tetragonal Al$_4$IrRh$_3$ (P4/mmm, no. 123), -1% biaxial strain in the (110) plane by DFT-HSE06 -> atomic volume 13.0 Å3/atom
trigonal MoSeTe$_3$Zr (P3m1, no. 156) by rVV10 -> atomic volume 27.7 Å3/atom
triclinic C$_6$H$_{12}$Cl$_2$HgN$_4$Se$_3$ (P$\bar{1}$, no. 2) by r²SCAN+D3(BJ) -> atomic volume 13.2 Å3/atom
monoclinic C$_{22}$F$_{14}$ (C2/m, no. 12), at 2 GPa by HSE06+D3 -> atomic volume 11.3 Å3/atom [measured: C22F14 (C2/m) at ambient pressure: volume 12.50 Å³/atom (diffraction)]
monoclinic Cu$_2$Sc$_3$Si$_4$ (C2/m, no. 12) by DFT-PBEsol -> atomic volume 15.6 Å3/atom
trigonal AuInNi$_8$Sn$_2$ (P3m1, no. 156) by DFT-PBEsol -> atomic volume 13.3 Å3/atom
orthorhombic Pd$_3$Ti$_2$ (Cmcm, no. 63) by DFT-r2SCAN -> atomic volume 15.4 Å3/atom [measured: volume 15.33 Å³/atom (diffraction)]
tetragonal Ba$_2$CoCuN (P4/mmm, no. 123) by PET-OMat-S (machine-learned potential) -> atomic volume 23.5 Å3/atom
rhombohedral CaN$_2$Zr (R$\bar{3}$m, no. 166) by PET-OMAD-S (machine-learned potential) -> atomic volume 13.0 Å3/atom
Sc2RuIr (Fm-3m) by DFT (LDA) -> atomic volume 15.5 Å3/atom
tetragonal Al$_3$NiPt$_2$ (I$\bar{4}$2d, no. 122) by DFT-r2SCAN -> atomic volume 16.5 Å3/atom
tetragonal AgFeO$_4$ (I$\bar{4}$, no. 82), -0.8% biaxial strain in the (100) plane by DFT-HSE06 -> atomic volume 14.8 Å3/atom